Computed values

[r2SCAN+rVV10] CsPb2Br4Cl (I4/mcm): mean atomic volume = 32.5 Å^3/atom
[r2SCAN] alpha-lithium aluminate (R-3m, rhombohedral): mean atomic volume = 8.0 Å^3/atom; vs experiment: LiAlO2 (P41212): volume = 10.43 Å³/atom (345 K, diffraction)
[r2SCAN] Zn2Ni3GaO8 (C2/m): mean atomic volume = 9.9 Å^3/atom
[r2SCAN] rock-salt CdS (Fm-3m): mean atomic volume = 20.3 Å^3/atom; vs experiment: CdS (F-43m): volume = 24.81 Å³/atom (diffraction)
[HSEsol] Al4As3NaTe2 (I-4m2, tetragonal): mean atomic volume = 26.5 Å^3/atom
[HSE06] TmBS3 (P63/m): mean atomic volume = 22.1 Å^3/atom
[PBE] Er2Ge2Rh (C2/m, monoclinic): mean atomic volume = 20.3 Å^3/atom
[PBE] inverse spinel nickel indium sulfide (Imma, orthorhombic): mean atomic volume = 21.2 Å^3/atom
[PBE] ErPdSn (P-62m, hexagonal): mean atomic volume = 21.6 Å^3/atom
[r2SCAN+rVV10] GeInTe4Tl (I-4, tetragonal): mean atomic volume = 35.1 Å^3/atom
[PBE+U] FeO2Zn (Pna21, orthorhombic): mean atomic volume = 12.7 Å^3/atom
[r2SCAN+rVV10] Bi2O4Sr (C2/m, monoclinic): mean atomic volume = 17.8 Å^3/atom
[r2SCAN] ScAl3C3 (P63/mmc): mean atomic volume = 11.6 Å^3/atom; vs experiment: volume = 11.68 Å³/atom (diffraction)
[r2SCAN] AsMn3S2 (Immm, orthorhombic): mean atomic volume = 17.5 Å^3/atom
[r2SCAN] Hg4Li3Mg (Im-3m, cubic): mean atomic volume = 18.7 Å^3/atom
[PBE] lanthanum monofluoride (LaF) (Fm-3m, cubic): mean atomic volume = 18.9 Å^3/atom
[r2SCAN] B2NiW2 (P4/mbm, tetragonal): mean atomic volume = 10.3 Å^3/atom
[r2SCAN] PtSbTe (P213, cubic): mean atomic volume = 24.0 Å^3/atom
[PBE] MgZrCo4 (F-43m): mean atomic volume = 13.4 Å^3/atom
[r2SCAN] FeO4Rb5 (Pmn21, orthorhombic): mean atomic volume = 22.2 Å^3/atom
[r2SCAN] CeN5NbZr3 (R3m, rhombohedral): mean atomic volume = 12.4 Å^3/atom
[r2SCAN] BaHf2N5Nb (Immm, orthorhombic): mean atomic volume = 13.5 Å^3/atom
[r2SCAN] AlV4 (I4/mmm, tetragonal), spin-restricted: mean atomic volume = 13.7 Å^3/atom
[r2SCAN+rVV10] Cl6Cs2CuGa (R3m, rhombohedral): mean atomic volume = 26.9 Å^3/atom
[HSEsol] wurtzite zinc telluride: mean atomic volume = 28.0 Å^3/atom; vs experiment: volume = 27.59 Å³/atom (diffraction)
[PBE] Rb2Sn2O3 (I213): mean atomic volume = 24.5 Å^3/atom; vs experiment: Rb2Sn2O3 (R-3m): volume = 23.07 Å³/atom (diffraction)
[r2SCAN+rVV10] FeLiMnO4 (Imma, orthorhombic): mean atomic volume = 9.5 Å^3/atom
[r2SCAN] La3Mn2N5 (Immm, orthorhombic): mean atomic volume = 14.6 Å^3/atom
[PBE] CdCs4Sb2 (R-3m, rhombohedral): mean atomic volume = 57.4 Å^3/atom
[r2SCAN] FeRu2V (Fm-3m, cubic): mean atomic volume = 13.3 Å^3/atom
[r2SCAN] Nb3Ni2Si (Fd-3m, cubic): mean atomic volume = 14.4 Å^3/atom
[r2SCAN] Rb2NaSc(BO3)2 (P-3m1): mean atomic volume = 12.9 Å^3/atom